How well do first-principles methods describe C8H5FO4 (P21/m)?

Volume
- expt.: 10.71 Å³/atom (297 K, diffraction)
- calculated, r2SCAN+rVV10: 9.85 Å³/atom